Q: What does MEAM (force field) give for Fe7Co6Ni [P2/m] (+1% biaxial strain in the (001) plane)?
A: The energy difference ΔE with respect to the unstrained lattice is 1.539 meV atom⁻¹ and the average of the two in-plane principal stresses (tension taken as positive) is 2.147 GPa.

Task: estimate the DFT (PBE) result for the Ti-Zn compound TiZn₂ [P6₃/mmc, No. 194].
Answer: mean atomic volume 15.2 Å^3/atom
Experiment gives TiZn2 (P63/mmc) a volume of 15.19 Å³/atom (diffraction).

Task: estimate the GLLB-SC result for the cadmium zinc telluride CdZnTe₂ [P3m1, No. 156] ((0001) plane strained biaxially by +2%).
Answer: hole effective mass m_h* harmonically averaged over directions 0.231 m_0

Task: estimate the GFN1-xTB (tight binding) result for SnSi₅C₆ [C2, No. 5] ((100) plane strained biaxially by +1.6%).
Answer: mean atomic volume 11.8 Å^3/atom

Q: What does GFN1-xTB (tight binding) give for the tin silicide SnSi₁₁ [C222, No. 21] ((001) plane strained biaxially by +0.75%)?
A: The average DOS within approximately ±0.4 eV of the Fermi level is 0.510 states/eV per atom, the energy difference ΔE with respect to the unstrained lattice is 1.507 meV atom⁻¹ and the average of the two in-plane principal stresses (tension taken as positive) is 1.810 GPa.

Task: estimate the DFT (PBE) result for Nb [Fm-3m].
Answer: density of states at the Fermi level 1.462 states/eV per atom and mean magnitude of the group velocity on the Fermi surface 5.237 10⁵ m/s

Task: estimate the LAK result for the Ni-Fe compound NiFe [Pm3̄m, No. 221] (lattice fixed to that of NiZn).
Answer: average DOS within approximately ±0.2 eV of the Fermi level 1.456 states/eV per atom, mean magnitude of the group velocity on the Fermi surface 2.845 10⁵ m/s, spin polarization ratio near the Fermi energy -80.61 % and maximum local spin moment 3.262 Bohr magnetons
In experiments on unstrained Fe0.5Ni0.5 (alloy, Fm-3m), the ordered moment is 2.6 μB (for Fe, neutron diffraction and magnetometry).

Q: What does rev-vdW-DF2 give for zinc-blende titanium carbide?
A: The mean atomic volume is 13.1 Å^3/atom.
As measured, TiC (Fm-3m) has a volume of 10.13 Å³/atom (diffraction).

Task: estimate the DFT (r2SCAN) result for a freestanding sheet of tungsten disulfide.
Answer: calculated VBM–CBM gap 1.91 eV

Task: estimate the DFT (PBE) result for the magnesium zinc selenide MgZnSe₂ [P3m1, No. 156].
Answer: formation energy -0.97 eV/atom

Q: What does MS2 give for a freestanding sheet of tin bismuth telluride SnBi₂Te₄ (lattice fixed to that of GeBi₂Te₄)?
A: The IP is 4.86 eV.

Q: What does DFT (PBE) give for the cesium thallium tin chloride CsTlSn₂Cl₆ [P4/mmm, No. 123] (remark: doubtful: it includes the strain energy of another functional's geometry)?
A: The formation energy is -1.25 eV/atom.

Q: What does PET-OMAD-S+D3(BJ) (machine-learned potential) give for Al4P3As [Pm] (-1.5% biaxial strain in the (100) plane)?
A: The mean atomic volume is 20.1 Å^3/atom.

Q: What does DFT (r2SCAN) give for the cadmium zinc oxide CdZnO₂ [Cmmm, No. 65] (lattice fixed to that of MgZnO₂)?
A: The mean distance to the closest neighbouring atom is 1.908 Å and the mean bond length between the Cd site and its 4 nearest neighbours is 2.080 Å.

Task: estimate the DFT (r2SCAN) result for copper diphosphide [P2₁/c, No. 14].
Answer: lowest Γ-point phonon frequency excluding acoustic modes (imaginary reported as negative) 88.47 cm-1

Q: What does DFT (r2SCAN) give for the Nb-Ni-Al compound NbNiAl₂ [I4̄m2, No. 119] ((001) plane strained biaxially by +3%)?
A: The average DOS within approximately ±0.2 eV of the Fermi level is 0.823 states/eV per atom, the energy difference ΔE with respect to the unstrained lattice is 16.04 meV atom⁻¹ and the average of the two in-plane principal stresses (tension taken as positive) is 5.636 GPa.

Q: What does PET-OMat-S+D3(BJ) (machine-learned potential) give for the scandium gallium indium nitride Sc₂GaIn₃N₆ [Cm, No. 8] ((100) plane strained biaxially by -3%, remaining dimensions unchanged)?
A: The energy difference ΔE with respect to the unstrained lattice is 30.96 meV atom⁻¹ and the average of the two in-plane principal stresses (tension taken as positive) is -15.68 GPa.

Task: estimate the DFT (LDA) result for sodium oxide [Pn3̄m, No. 224] (lattice fixed to that of Ag₂O).
Answer: lowest Γ-point phonon frequency excluding acoustic modes (imaginary reported as negative) -152.6 cm-1

Q: What does PET-MAD-S 1.6 (machine-learned potential) give for ZrTi3Ge4Si4 [C2] (-1% uniaxial strain along [001])?
A: The mean atomic volume is 15.5 Å^3/atom.

Q: What does DFT (PBE) give for Zn₄SSeTe₂ [Pm, No. 6] (at a pressure of 1.5 GPa)?
A: The mean atomic volume is 24.7 Å^3/atom.

Q: What does DFT (PBEsol) give for RbLiBi2O6 [R3]?
A: The theoretical density is 7.079 g/cm³, the mean distance to the closest neighbouring atom is 2.161 Å, the lattice parameter a is 5.803 Å, the c-axis lattice parameter is 14.63 Å and the mean bond length between the Rb site and its 3 nearest neighbours is 2.651 Å.

Q: What does DFT (LDA) give for the Mn-Fe-Co-Ni compound Mn₂FeCoNi₁₂ [Pmmm, No. 47] (remark: doubtful: it includes the strain energy of another functional's geometry)?
A: The formation energy is -0.01 eV/atom.

Q: What does DFT (PBE) give for dinickel silicide [Fm3̄m, No. 225]?
A: The mean atomic volume is 12.5 Å^3/atom.
In experiments on Ni2Si (P63/mmc), the volume is 10.22 Å³/atom (diffraction).

Task: estimate the DFT (PBE) result for TaSi2 [Fddd].
Answer: average DOS within approximately ±0.2 eV of the Fermi level 0.282 states/eV per atom